First-principles data

## ordered In0.5Ga0.5Se, isolated sheet, double layer, interlayer rotation 180°, Se–Se eclipsed across the interface
PBE+D3 results
remark: doubtful
ionization potential: 5.49 eV

## siderite (iron carbonate)
PBEsol results
density of states within about 0.4 eV of the Fermi level: 0.628 states/eV per atom
spin polarisation near the Fermi level: -99.97 %
largest spin moment on one atom: 3.374 μB
experiment: ordered moment 5 μB (calcite type, for Fe, neutron diffraction)

## Ga1 In1 S1 Se1, isolated sheet, 180°-twisted bilayer, Se-on-Ga stacking
r2SCAN+D3(BJ) results
remark: doubtful
electron affinity: 4.48 eV

## Fe2 Sb1 Te1 [P-6m2, no. 187]
PBEsol results
formation energy: -0.04 eV/atom

## CuAl2S4, sheet, two layers, parallel, S over S
PBE+D3(BJ) results
calculated band gap: 0.00 eV

## rhodium germanide (RhGe) [Pnma, no. 62]
SevenNet-0 (machine-learned potential) results
formation energy: -0.58 eV/atom
experiment: formation enthalpy -110 kJ/mol (by direct synthesis calorimetry)

## copper scandium gallium oxide Cu2ScGaO4 [P-6m2, no. 187], (2,2) superlattice
optB88-vdW results
remark: doubtful: it includes the strain energy of another functional's geometry
formation energy: -2.07 eV/atom

## tantalum niobium bismuth phosphide TaNb3Bi2P2 [Pmm2, no. 25]
PET-OMAD-S (machine-learned potential) results
shear modulus (Hill average): 63.09 GPa
Young's modulus (Hill average): 165.7 GPa
highest zone-centre vibration of the computed cell: 361.2 cm⁻¹
Poisson's ratio (Hill average): 0.313
longitudinal speed of sound in a polycrystal: 4.756 km/s
transverse speed of sound in a polycrystal: 2.481 km/s

## ordered Mg0.5Zn0.5O [P-4m2, no. 115], (3,3) superlattice
PBEsol results
volume: 11.9 Å³/atom

## Br1 N1 Nb1, isolated sheet, bilayer, parallel stacking, Br over N
LDA results
remark: doubtful
work function: 5.08 eV

## molybdenum ditelluride (MoTe2), isolated sheet, 180°-twisted bilayer, Te-on-Mo stacking
LDA results
binding energy of the two layers: 0.254 J/m²

## Al2 As1 B2 N2 P1 [P3m1, no. 156], (1,1) superlattice
PBE results
elastic constant C33: 354.2 GPa
elastic constant C44: 74.77 GPa

## gadolinium lanthanum yttrium oxide Gd2LaYO6 [P3m1, no. 156], (2,2) superlattice
PBEsol results
volume: 14.2 Å³/atom

## cadmium chloride (CdCl2), isolated sheet, bilayer, parallel stacking, Cl above subsurface Cl
PBEsol+D3 results
calculated smallest direct gap: 3.650 eV

## tantalum lead sulfide TaPbS2 [P63/mmc, no. 194]
PBEsol results
remark: doubtful
density of states within about 0.4 eV of the Fermi level: 0.332 states/eV per atom

## ordered Zr0.5Ti0.5 [P-3m1, no. 164], (2,2) superlattice
PBEsol results
volume: 19.5 Å³/atom

## C1 Hf3 N1 [R-3, no. 148]
MS2 results
density of states within about 0.4 eV of the Fermi level: 0.536 states/eV per atom

## matlockite-type BaFBr [P4/nmm, no. 129]
PBE results
static dielectric constant: 10.4

## hafnium tungsten nitride HfWN2 [P-3m1, no. 164]
SevenNet-0 (machine-learned potential) results
volume: 10.7 Å³/atom

## vanadium disulfide (VS2), isolated sheet
PBE+D3(BJ) results
formation energy: -0.89 eV/atom

## S2 Se2 Sn1 Zr1 [P3m1, no. 156]
HSE06@PBE results
calculated band gap: 1.34 eV

## Al1 Ga1 In1 N2 Sb1 [Cm, no. 8], (2,2) superlattice
MACE-MPA-0 (machine-learned potential) results
volume: 17.5 Å³/atom

## InGaAlAs3 [Pc], 2 + 2 superlattice
PBEsol results
formation energy: -0.30 eV/atom

## Ba2 Br1 Cu1 O2 [R-3m, no. 166]
LDA results
remark: doubtful
hole mass (harmonic mean over directions): 4.286 m_e